* KAs4O6Br (#191): PBEsol (remark: without LO-TO splitting) ω_max(Γ) 786 1/cm
* fcc Ag, -3% biaxial strain in the (001) plane, other dimensions held: PW91 calculated electronic band gap 0.00 eV [experimental value: unstrained Ag (Fm-3m): band gap = 0 eV (a metal, no gap)]
* tetragonal CaC2, +3% uniaxial strain along [110]: PW91 elastic strain energy 3.537 meV atom⁻¹, uniaxial normal stress (compression negative) 2.374 GPa
* K4H3Br (#221): PET-OMAD-S (machine-learned potential) formation enthalpy -0.57 eV/atom
* NaCl-type BaSe: PBEsol mean atomic volume 35.1 Å^3/atom [experimental value: volume = 35.94 Å³/atom (diffraction)]
* delta′-NbN (#194): PET-OMAD-S (machine-learned potential) (remark: without LO-TO splitting) ω_max(Γ) 657 1/cm
* NaInS2 (R-3m): HSE06 calculated electronic band gap 2.84 eV [experimental value: band gap = 2.3 eV]
* NbZrRuC (P-6m2): PET-MAD-S 1.6 (machine-learned potential) min. optical phonon freq. at Γ (imag. as negative) 41.23 1/cm
* CuGaS2 (#166): PBEsol formation enthalpy -0.39 eV/atom
* B2 MgY: PBE density of electronic states g(E) within roughly 0.2 eV on either side of the Fermi level 1.257 states/eV per atom, average electron speed at the Fermi level 2.956 10⁵ m/s, Drude ħω_p (rms average over x, y and z) 3.859 eV, directionally averaged resistivity–mean free path product 11.42 10⁻¹⁶ Ω m²
* InGaN2 (#156): PBE calculated electronic band gap 0.21 eV [experimental value: In0.5Ga0.5N (alloy, wurtzite, P63mc): band gap = 1.75 eV (film, 295 K, optical absorption)]
* In3BN4 (#166): GFN1-xTB (tight binding) min. optical phonon freq. at Γ (imag. as negative) -699.6 1/cm